{"compound": "S", "space_group": "P3121, #152", "method": "PBE+D3(BJ)", "shear modulus (Hill average) [GPa]": 9.32, "Young's modulus (Hill average) [GPa]": 23.46, "elastic constant C11 [GPa]": 14.03, "elastic constant C12 [GPa]": 5.03, "elastic constant C13 [GPa]": 11.05, "experiment": "S (Fddd): Young's modulus = 19.5 GPa; S (orthorhombic, Fddd): shear modulus = 5.3 GPa (single crystal, 298 K, isotropic aggregate value)"}
{"compound": "Ta6NbC7", "space_group": "R-3m, #166", "method": "PET-MAD-S 1.6 (machine-learned potential)", "shear modulus (Hill average) [GPa]": 137.4, "Young's modulus (Hill average) [GPa]": 348.1, "elastic constant C11 [GPa]": 425.2, "elastic constant C12 [GPa]": 132.0, "elastic constant C13 [GPa]": 191.2, "elastic constant C33 [GPa]": 360.7}
{"compound": "YSc2In2N5", "space_group": "P1, #1", "method": "SevenNet-l3i5 (machine-learned potential)", "shear modulus (Hill average) [GPa]": 88.69, "Young's modulus (Hill average) [GPa]": 226.9, "highest zone-centre vibration of the computed cell [cm⁻¹]": 566.0, "energy relative to the C2/m order [meV/atom]": 5.787, "Poisson's ratio (Hill average)": 0.279, "longitudinal speed of sound in a polycrystal [km/s]": 6.843}
{"compound": "rock salt PbSe", "method": "DFT-PBE", "shear modulus (Hill average) [GPa]": 27.48, "Young's modulus (Hill average) [GPa]": 69.02, "elastic constant C11 [GPa]": 116.7, "elastic constant C12 [GPa]": 12.33, "elastic constant C44 [GPa]": 17.36, "Poisson's ratio (Hill average)": 0.256, "experiment": "shear modulus = 26.2 GPa (isotropic average of measured elastic constants), Young's modulus = 66.9 GPa (clausthalite), C11 = 123.7 GPa (300 K), C12 = 19.8 GPa (rock salt, 195.8 K), C44 = 15.91 GPa (298 K), Poisson's ratio = 0.29 (300 K, from measured sound speeds, ultrasonic pulse-echo)"}
{"compound": "Cr2AlNbSe6", "space_group": "R3, #146", "method": "PET-OMat-S (machine-learned potential)", "shear modulus (Hill average) [GPa]": 37.18, "Young's modulus (Hill average) [GPa]": 91.46, "elastic constant C11 [GPa]": 111.9, "elastic constant C12 [GPa]": 31.48, "elastic constant C13 [GPa]": 37.10, "elastic constant C33 [GPa]": 78.19}
{"compound": "Co3Ag", "space_group": "P-6m2, #187", "method": "PET-OMat-S (machine-learned potential)", "shear modulus (Hill average) [GPa]": 55.63, "Young's modulus (Hill average) [GPa]": 148.6, "elastic constant C11 [GPa]": 252.4, "elastic constant C12 [GPa]": 133.7, "elastic constant C13 [GPa]": 87.05, "elastic constant C33 [GPa]": 244.2}
{"compound": "BiPSTe2", "space_group": "R3m, #160", "method": "DFT (LDA)", "shear modulus (Hill average) [GPa]": 25.63, "Young's modulus (Hill average) [GPa]": 63.91, "elastic constant C11 [GPa]": 100.1, "elastic constant C12 [GPa]": 27.53, "elastic constant C13 [GPa]": 26.35, "elastic constant C33 [GPa]": 45.45}
{"compound": "BaPbTi2O6", "space_group": "Fm-3m", "method": "MACE-MPA-0+D3(BJ) (machine-learned potential)", "shear modulus (Hill average) [GPa]": 100.6, "Young's modulus (Hill average) [GPa]": 254.0, "elastic constant C11 [GPa]": 293.4, "elastic constant C12 [GPa]": 120.0, "elastic constant C44 [GPa]": 111.1, "Poisson's ratio (Hill average)": 0.262}
{"compound": "KMgBi", "space_group": "P4/nmm", "method": "DFT (r2SCAN)", "shear modulus (Hill average) [GPa]": 14.30, "Young's modulus (Hill average) [GPa]": 35.32, "elastic constant C11 [GPa]": 52.97, "elastic constant C12 [GPa]": 6.64, "elastic constant C13 [GPa]": 12.34}
{"compound": "layered hexagonal ScN", "system": "input structure: wurtzite (B4)", "method": "DFT-PBEsol", "shear modulus (Hill average) [GPa]": 70.61, "Young's modulus (Hill average) [GPa]": 186.3, "energy relative to the rocksalt structure [meV/atom]": 141.3, "Poisson's ratio (Hill average)": 0.319}
{"compound": "HfPtS2Se2", "space_group": "Imm2", "method": "MACE-MPA-0 (machine-learned potential)", "shear modulus (Hill average) [GPa]": 15.30, "Young's modulus (Hill average) [GPa]": 40.63, "Poisson's ratio (Hill average)": 0.328, "longitudinal speed of sound in a polycrystal [km/s]": 2.884, "transverse speed of sound in a polycrystal [km/s]": 1.459, "elastic Debye temperature [K]": 171.4}
{"compound": "HfTa3O8", "space_group": "C2/m, #12", "method": "PET-OMat-S (machine-learned potential)", "shear modulus (Hill average) [GPa]": 94.47, "Young's modulus (Hill average) [GPa]": 250.1}
{"compound": "hexagonal diamond Si", "space_group": "P63/mmc", "method": "DFT-PBE", "shear modulus (Hill average) [GPa]": 61.78, "Young's modulus (Hill average) [GPa]": 150.5, "elastic constant C11 [GPa]": 181.8, "elastic constant C12 [GPa]": 48.94, "elastic constant C13 [GPa]": 33.34, "experiment": "Si (Fd-3m): shear modulus = 66.5 GPa, Young's modulus = 165 GPa (bulk)"}
{"compound": "MgAl3B8", "space_group": "Fmmm, #69", "method": "PET-OMat-S (machine-learned potential)", "shear modulus (Hill average) [GPa]": 118.9, "Young's modulus (Hill average) [GPa]": 293.0, "highest zone-centre vibration of the computed cell [cm⁻¹]": 928.6, "energy relative to the Pmmm order [meV/atom]": 2.642}
{"compound": "MgSc2PbO6", "space_group": "Imm2, #44", "method": "SevenNet-l3i5+D3(BJ) (machine-learned potential)", "shear modulus (Hill average) [GPa]": 61.11, "Young's modulus (Hill average) [GPa]": 159.7, "Poisson's ratio (Hill average)": 0.306, "longitudinal speed of sound in a polycrystal [km/s]": 6.222, "transverse speed of sound in a polycrystal [km/s]": 3.287, "elastic Debye temperature [K]": 474.5}
{"compound": "BiSbSe2Te", "space_group": "R3m, #160", "method": "PBE+D3(BJ)", "shear modulus (Hill average) [GPa]": 25.36, "Young's modulus (Hill average) [GPa]": 62.95, "elastic constant C11 [GPa]": 86.89, "elastic constant C12 [GPa]": 22.18, "elastic constant C13 [GPa]": 26.80, "elastic constant C33 [GPa]": 49.57}
{"compound": "YGaO3", "space_group": "R32, #155", "method": "DFT-PBE", "shear modulus (Hill average) [GPa]": 58.53, "Young's modulus (Hill average) [GPa]": 156.4, "elastic constant C11 [GPa]": 267.8, "elastic constant C12 [GPa]": 136.4, "elastic constant C13 [GPa]": 108.4}
{"compound": "In2GaSb3", "space_group": "Imm2", "method": "DFT-PBE", "shear modulus (Hill average) [GPa]": 21.75, "Young's modulus (Hill average) [GPa]": 55.04, "Poisson's ratio (Hill average)": 0.265, "Vickers hardness (empirical estimate) [GPa]": 3.285, "longitudinal speed of sound in a polycrystal [km/s]": 3.560, "transverse speed of sound in a polycrystal [km/s]": 2.012}
{"compound": "LiAlTe2", "space_group": "R-3m, #166", "method": "optB88-vdW", "shear modulus (Hill average) [GPa]": 26.02, "Young's modulus (Hill average) [GPa]": 63.19, "elastic constant C11 [GPa]": 90.41, "elastic constant C12 [GPa]": 24.07, "elastic constant C13 [GPa]": 13.83}
{"compound": "ordered Mg0.2Zn0.8O", "space_group": "I-4m2, #119", "method": "rigid-ion Morse (force field)", "shear modulus (Hill average) [GPa]": 36.24, "Young's modulus (Hill average) [GPa]": 100.4, "elastic constant C11 [GPa]": 216.3, "elastic constant C12 [GPa]": 83.16, "elastic constant C13 [GPa]": 135.4, "elastic constant C33 [GPa]": 163.8}
{"compound": "ordered Ta0.5Nb0.5C", "space_group": "P-6, #174", "method": "PET-MAD-S 1.6 (machine-learned potential)", "shear modulus (Hill average) [GPa]": 146.5, "Young's modulus (Hill average) [GPa]": 371.7, "elastic constant C11 [GPa]": 423.7, "elastic constant C12 [GPa]": 202.5, "elastic constant C13 [GPa]": 135.6, "elastic constant C33 [GPa]": 627.8}
{"compound": "wurtzite ZnTe", "space_group": "P63mc, #186", "method": "PET-OMAD-S (machine-learned potential)", "shear modulus (Hill average) [GPa]": 23.30, "Young's modulus (Hill average) [GPa]": 60.21, "elastic constant C11 [GPa]": 81.17, "elastic constant C12 [GPa]": 36.54, "elastic constant C13 [GPa]": 26.26, "elastic constant C33 [GPa]": 94.03, "experiment": "ZnTe (F-43m): shear modulus = 23.5 GPa, Young's modulus = 61.1 GPa"}
{"compound": "MnFePtNi", "space_group": "Pmmm, #47", "method": "MACE-MPA-0 (machine-learned potential)", "shear modulus (Hill average) [GPa]": 89.67, "Young's modulus (Hill average) [GPa]": 231.2, "Poisson's ratio (Hill average)": 0.289, "longitudinal speed of sound in a polycrystal [km/s]": 5.119, "transverse speed of sound in a polycrystal [km/s]": 2.787, "elastic Debye temperature [K]": 392.6}
{"compound": "Ni2Al5", "space_group": "P63/mmc", "method": "EAM (force field)", "remark": "doubtful: it relaxed to a cell whose proportions differ from the given one's by over 8%", "shear modulus (Hill average) [GPa]": 24.49, "Young's modulus (Hill average) [GPa]": 67.11, "elastic constant C11 [GPa]": 117.0, "elastic constant C12 [GPa]": 68.62, "elastic constant C13 [GPa]": 72.18, "elastic constant C33 [GPa]": 115.5}
{"compound": "B3AlP3As", "space_group": "P3m1", "method": "PET-MAD-S 1.6 (machine-learned potential)", "shear modulus (Hill average) [GPa]": 93.47, "Young's modulus (Hill average) [GPa]": 222.1, "elastic constant C11 [GPa]": 243.4, "elastic constant C12 [GPa]": 45.86, "elastic constant C13 [GPa]": 41.26, "elastic constant C33 [GPa]": 334.5}
{"compound": "NbAl12", "space_group": "Im-3, #204", "method": "MACE-MPA-0 (machine-learned potential)", "shear modulus (Hill average) [GPa]": 38.17, "Young's modulus (Hill average) [GPa]": 99.90, "elastic constant C11 [GPa]": 135.9, "elastic constant C12 [GPa]": 62.40, "elastic constant C44 [GPa]": 39.14}
{"compound": "rock-salt InN", "space_group": "Fm-3m", "method": "GFN1-xTB (tight binding)", "shear modulus (Hill average) [GPa]": 73.59, "Young's modulus (Hill average) [GPa]": 185.1, "elastic constant C11 [GPa]": 294.6, "elastic constant C12 [GPa]": 43.31, "elastic constant C44 [GPa]": 50.65, "Poisson's ratio (Hill average)": 0.257}
{"compound": "ordered Sn0.2Si0.3Ge0.5", "space_group": "I-4m2, #119", "method": "MACE-MPA-0 (machine-learned potential)", "shear modulus (Hill average) [GPa]": 28.07, "Young's modulus (Hill average) [GPa]": 73.40, "elastic constant C11 [GPa]": 106.6, "elastic constant C12 [GPa]": 34.69, "elastic constant C13 [GPa]": 50.06, "elastic constant C33 [GPa]": 88.91}
{"compound": "ordered Ge0.2Si0.8C", "space_group": "P3m1, #156", "system": "in the SnSi4C5 lattice", "method": "DFT-PBE", "shear modulus (Hill average) [GPa]": 161.7, "Young's modulus (Hill average) [GPa]": 358.6, "elastic constant C11 [GPa]": 393.4, "elastic constant C12 [GPa]": 52.78, "elastic constant C13 [GPa]": 16.29}
{"compound": "1T-SnSe2", "space_group": "P-3m1, #164", "method": "PBE+D3(BJ)", "shear modulus (Hill average) [GPa]": 19.69, "Young's modulus (Hill average) [GPa]": 49.64, "elastic constant C11 [GPa]": 102.6, "elastic constant C12 [GPa]": 28.37, "elastic constant C13 [GPa]": 18.15}
{"compound": "YAlN2", "space_group": "R-3m, #166", "method": "PET-MAD-S 1.6+D3(BJ) (machine-learned potential)", "shear modulus (Hill average) [GPa]": 113.6, "Young's modulus (Hill average) [GPa]": 284.6, "elastic constant C11 [GPa]": 353.1, "elastic constant C12 [GPa]": 127.2, "elastic constant C13 [GPa]": 83.33, "elastic constant C33 [GPa]": 433.6}
{"compound": "ordered Mg0.5Zn0.5O", "space_group": "Cmmm, #65", "system": "starting from Cmmm polymorph 1", "method": "SevenNet-0 (machine-learned potential)", "shear modulus (Hill average) [GPa]": 34.43, "Young's modulus (Hill average) [GPa]": 93.73}